First-principles data

Within HSE06, Ba<sub>2</sub>Bi<sub>2</sub>O<sub>5</sub> in Ima2 is found to have an onset of the high-absorption region (α ≥ 10/μm) of 3.499 eV, a R(589 nm) of 16.23 %, an index of refraction at 589 nm of 2.349, an optical constant k at λ = 589 nm of 0.001, an index of refraction at 193 nm of 1.952 and an optical constant k at λ = 193 nm of 1.191.
xenon (Xe) in Fm-3m was studied in r2SCAN+D3(BJ), where its onset of the high-absorption region (α ≥ 10/μm) equals 7.667 eV, its R(589 nm) equals 4.721 %, its index of refraction at 589 nm equals 1.555, its optical constant k at λ = 589 nm equals 0.000, its index of refraction at 193 nm equals 1.806 and its optical constant k at λ = 193 nm equals 0.000. Measurements on Xe (solid, Fm-3m) find a refractive index of 1.49 (at 488 nm, 60 K).
Ba<sub>2</sub>LaAcO<sub>4</sub>Br<sub>2</sub> in Amm2 (lattice fixed to that of Ba<sub>2</sub>LaAcO<sub>4</sub>I<sub>2</sub>) was studied in r2SCAN, where its onset of the high-absorption region (α ≥ 10/μm) equals 5.105 eV, its R(589 nm) equals 10.55 %, its index of refraction at 589 nm equals 1.962, its optical constant k at λ = 589 nm equals 0.000, its index of refraction at 193 nm equals 2.414 and its optical constant k at λ = 193 nm equals 0.988.
Within MS2, MgNb2O5 in Cmcm is found to have an onset of the high-absorption region (α ≥ 10/μm) of 0.896 eV, a R(589 nm) of 21.34 %, an index of refraction at 589 nm of 2.411, an optical constant k at λ = 589 nm of 0.791, an index of refraction at 193 nm of 2.001 and an optical constant k at λ = 193 nm of 1.024.
Within mBEEF, scandium(III) sulfide (Sc<sub>2</sub>S<sub>3</sub>) in Fddd is found to have an onset of the high-absorption region (α ≥ 10/μm) of 2.730 eV, a R(589 nm) of 25.27 %, an index of refraction at 589 nm of 3.022, an optical constant k at λ = 589 nm of 0.006, an index of refraction at 193 nm of 1.732 and an optical constant k at λ = 193 nm of 1.572.
Within r2SCAN, NaGaTe2 in P-4m2 (-1% biaxial strain parallel to (001)) is found to have an onset of the high-absorption region (α ≥ 10/μm) of 2.639 eV, a R(589 nm) of 22.26 %, an index of refraction at 589 nm of 2.780, an optical constant k at λ = 589 nm of 0.117, an index of refraction at 193 nm of 1.756 and an optical constant k at λ = 193 nm of 2.145.
Within DD-RSH-CAM, CsKCa2P2 in P4mm is found to have an onset of the high-absorption region (α ≥ 10/μm) of 3.431 eV, a R(589 nm) of 16.84 %, an index of refraction at 589 nm of 2.392, an optical constant k at λ = 589 nm of 0.000, an index of refraction at 193 nm of 1.277 and an optical constant k at λ = 193 nm of 1.732.
Within DD-RSH-CAM, NaBrF2 in R-3m (-3.6% biaxial strain in the (0001) plane, other dimensions held) is found to have an onset of the high-absorption region (α ≥ 10/μm) of 9.335 eV, a R(589 nm) of 4.158 %, an index of refraction at 589 nm of 1.512, an optical constant k at λ = 589 nm of 0.000, an index of refraction at 193 nm of 1.639 and an optical constant k at λ = 193 nm of 0.002.
Within B3PW91, CaZnCdSeO<sub>6</sub> in R3 (remark: doubtful: the cells may differ in a second way, such as a distortion that only some of them made, so their differences needn't come from the stated change) is found to have an onset of the high-absorption region (α ≥ 10/μm) of 4.954 eV.
Within HSE12, Al<sub>3</sub>GaO<sub>4</sub> in C2 ((001)-plane biaxial strain: +2%, cell clamped out of plane) is found to have an onset of the high-absorption region (α ≥ 10/μm) of 4.066 eV, a R(589 nm) of 11.01 %, an index of refraction at 589 nm of 1.993, an optical constant k at λ = 589 nm of 0.000, an index of refraction at 193 nm of 1.861 and an optical constant k at λ = 193 nm of 0.819.
TiPtO<sub>4</sub> in Cmmm was studied in r2SCAN+D3(BJ), where its onset of the high-absorption region (α ≥ 10/μm) equals 2.302 eV, its R(589 nm) equals 30.26 %, its index of refraction at 589 nm equals 3.432, its optical constant k at λ = 589 nm equals 0.201, its index of refraction at 193 nm equals 2.298 and its optical constant k at λ = 193 nm equals 1.563.
Within mTASK, Tl<sub>6</sub>WO<sub>12</sub> in R-3 (+6.75% shear, axes [11-20] and [0001]) is found to have an onset of the high-absorption region (α ≥ 10/μm) of 2.711 eV, a R(589 nm) of 20.81 %, an index of refraction at 589 nm of 2.661, an optical constant k at λ = 589 nm of 0.197, an index of refraction at 193 nm of 1.546 and an optical constant k at λ = 193 nm of 1.271.
Within r2SCANh, Ag2CdSiS2Se2 in C2 (+1.6% biaxial strain in the (001) plane) is found to have an onset of the high-absorption region (α ≥ 10/μm) of 3.226 eV, a R(589 nm) of 20.58 %, an index of refraction at 589 nm of 2.653, an optical constant k at λ = 589 nm of 0.131, an index of refraction at 193 nm of 2.152 and an optical constant k at λ = 193 nm of 1.441.
As<sub>2</sub>SSe<sub>2</sub> in C2/m was studied in rMS-RPBEl (remark: doubtful), where its onset of the high-absorption region (α ≥ 10/μm) equals 1.215 eV.
Within HSE06, HgBe<sub>7</sub>S<sub>6</sub>Se<sub>2</sub> in P3m1 is found to have an onset of the high-absorption region (α ≥ 10/μm) of 4.544 eV, a R(589 nm) of 18.05 %, an index of refraction at 589 nm of 2.476, an optical constant k at λ = 589 nm of 0.052, an index of refraction at 193 nm of 3.325 and an optical constant k at λ = 193 nm of 0.702.
BaAl<sub>2</sub>ZrO<sub>6</sub> in R-3 was studied in TASK, where its onset of the high-absorption region (α ≥ 10/μm) equals 6.403 eV, its R(589 nm) equals 6.732 %, its index of refraction at 589 nm equals 1.701, its optical constant k at λ = 589 nm equals 0.000, its index of refraction at 193 nm equals 2.249 and its optical constant k at λ = 193 nm equals 0.161.
Within r2SCAN, Pb4GeS5 in I4 (-0.8% biaxial strain in the (001) plane) is found to have an onset of the high-absorption region (α ≥ 10/μm) of 1.722 eV, a R(589 nm) of 44.11 %, an index of refraction at 589 nm of 4.737, an optical constant k at λ = 589 nm of 0.996, an index of refraction at 193 nm of 1.036 and an optical constant k at λ = 193 nm of 1.833.
Mg<sub>4</sub>SSe<sub>2</sub>Te in Ama2 was studied in r2SCAN, where its onset of the high-absorption region (α ≥ 10/μm) equals 4.364 eV, its R(589 nm) equals 14.89 %, its index of refraction at 589 nm equals 2.256, its optical constant k at λ = 589 nm equals 0.000, its index of refraction at 193 nm equals 2.194 and its optical constant k at λ = 193 nm equals 1.606.
Within MS1, Ca<sub>5</sub>B<sub>3</sub>O<sub>9</sub>F in Cm (+6.75% shear, axes [100] and [010]) is found to have an onset of the high-absorption region (α ≥ 10/μm) of 6.879 eV, a R(589 nm) of 6.519 %, an index of refraction at 589 nm of 1.686, an optical constant k at λ = 589 nm of 0.000, an index of refraction at 193 nm of 2.057 and an optical constant k at λ = 193 nm of 0.085.
Within PBEsol, La<sub>6</sub>IrO<sub>12</sub> in R-3 ((0001)-plane biaxial strain: +3%, cell clamped out of plane) is found to have an onset of the high-absorption region (α ≥ 10/μm) of 1.473 eV, a R(589 nm) of 20.46 %, an index of refraction at 589 nm of 1.895, an optical constant k at λ = 589 nm of 1.072, an index of refraction at 193 nm of 2.643 and an optical constant k at λ = 193 nm of 1.239.
Hf<sub>3</sub>SnS<sub>7</sub>Se in P3m1 was studied in B3PW91, where its onset of the high-absorption region (α ≥ 10/μm) equals 3.018 eV, its R(589 nm) equals 24.19 %, its index of refraction at 589 nm equals 2.936, its optical constant k at λ = 589 nm equals 0.000, its index of refraction at 193 nm equals 3.042 and its optical constant k at λ = 193 nm equals 1.272.
Within r2SCAN+rVV10, AgNCO in Pm is found to have an onset of the high-absorption region (α ≥ 10/μm) of 2.999 eV, a R(589 nm) of 18.91 %, an index of refraction at 589 nm of 2.538, an optical constant k at λ = 589 nm of 0.041, an index of refraction at 193 nm of 1.634 and an optical constant k at λ = 193 nm of 1.729.
Within r2SCAN, Cu2ZnGeS4 in Ama2 (-1% biaxial strain parallel to (001)) is found to have an onset of the high-absorption region (α ≥ 10/μm) of 1.739 eV, a R(589 nm) of 27.30 %, an index of refraction at 589 nm of 3.024, an optical constant k at λ = 589 nm of 0.668, an index of refraction at 193 nm of 2.706 and an optical constant k at λ = 193 nm of 1.597. In the lab, unstrained Cu2ZnGeS4 (I-4) shows a refractive index of 2.65 (at 886 nm, variable-angle spectroscopic ellipsometry).
Ca<sub>2</sub>SnSe<sub>4</sub> in Cmmm was studied in evGW@r2SCAN, where its onset of the high-absorption region (α ≥ 10/μm) equals 3.182 eV, its R(589 nm) equals 19.73 %, its index of refraction at 589 nm equals 2.595, its optical constant k at λ = 589 nm equals 0.084, its index of refraction at 193 nm equals 2.987 and its optical constant k at λ = 193 nm equals 1.827.
Within WC, CaPbTe<sub>2</sub> in P4/mmm is found to have an onset of the high-absorption region (α ≥ 10/μm) of 1.471 eV, a R(589 nm) of 62.50 %, an index of refraction at 589 nm of 4.298, an optical constant k at λ = 589 nm of 4.217, an index of refraction at 193 nm of 1.075 and an optical constant k at λ = 193 nm of 1.889.
Within mBJ, Tl<sub>3</sub>SeO<sub>3</sub>F<sub>3</sub> in R3m is found to have an onset of the high-absorption region (α ≥ 10/μm) of 2.787 eV, a R(589 nm) of 13.54 %, an index of refraction at 589 nm of 2.164, an optical constant k at λ = 589 nm of 0.000, an index of refraction at 193 nm of 2.129 and an optical constant k at λ = 193 nm of 1.007.
Within HSE06, Ca<sub>2</sub>Si<sub>3</sub>O<sub>8</sub> in C2/m is found to have an onset of the high-absorption region (α ≥ 10/μm) of 8.054 eV, a R(589 nm) of 6.673 %, an index of refraction at 589 nm of 1.697, an optical constant k at λ = 589 nm of 0.000, an index of refraction at 193 nm of 1.865 and an optical constant k at λ = 193 nm of 0.000.
MgAsP in C222 was studied in AK13, where its onset of the high-absorption region (α ≥ 10/μm) equals 2.887 eV, its R(589 nm) equals 25.87 %, its index of refraction at 589 nm equals 3.071, its optical constant k at λ = 589 nm equals 0.007, its index of refraction at 193 nm equals 1.973 and its optical constant k at λ = 193 nm equals 2.194.
CdMg3Se4 in Pmm2 was studied in HSE06, where its onset of the high-absorption region (α ≥ 10/μm) equals 4.106 eV, its R(589 nm) equals 14.51 %, its index of refraction at 589 nm equals 2.231, its optical constant k at λ = 589 nm equals 0.000, its index of refraction at 193 nm equals 2.609 and its optical constant k at λ = 193 nm equals 1.692.
Within rev-vdW-DF2, beta-gallium selenide (+1% [0001] uniaxial strain) is found to have an onset of the high-absorption region (α ≥ 10/μm) of 2.667 eV, a R(589 nm) of 30.18 %, an index of refraction at 589 nm of 3.430, an optical constant k at λ = 589 nm of 0.162, an index of refraction at 193 nm of 2.087 and an optical constant k at λ = 193 nm of 2.535. Experiment gives unstrained GaSe (phase not stated) a refractive index of 2.6 (mid-infrared).
In<sub>2</sub>Al<sub>5</sub>P<sub>6</sub>As in R3m was studied in HSE06, where its onset of the high-absorption region (α ≥ 10/μm) equals 3.515 eV, its R(589 nm) equals 25.27 %, its index of refraction at 589 nm equals 3.022, its optical constant k at λ = 589 nm equals 0.000, its index of refraction at 193 nm equals 1.939 and its optical constant k at λ = 193 nm equals 2.945.
Within mBJ, Rb<sub>3</sub>RhH<sub>6</sub> in Fm-3m (under 3 GPa) is found to have an onset of the high-absorption region (α ≥ 10/μm) of 5.358 eV, a R(589 nm) of 8.413 %, an index of refraction at 589 nm of 1.817, an optical constant k at λ = 589 nm of 0.000, an index of refraction at 193 nm of 1.820 and an optical constant k at λ = 193 nm of 1.259.